DFT results

With HSE06 hybrid DFT, we obtain for chalcopyrite silver thiogallate (I-42d) (+3% uniaxial strain along [100]) a computed band gap of 2.27 eV. In experiments on unstrained AgGaS2 (I-42d), the band gap is 2.65 eV.

With SCAN, we obtain for r-boron nitride a computed band gap of 4.60 eV. Measurements on it find an optical gap of 5.95 eV (3-layer polytype, 8 K, micro-photoluminescence).

With HSE06 hybrid DFT, we obtain for ZnPbHg6S8 (Pm) (on the lattice of ZnPbHg6Se8) a computed band gap of 0.81 eV.

With HISS, we obtain for C12H12Cl4N2Pd (P-1) a computed band gap of 2.90 eV.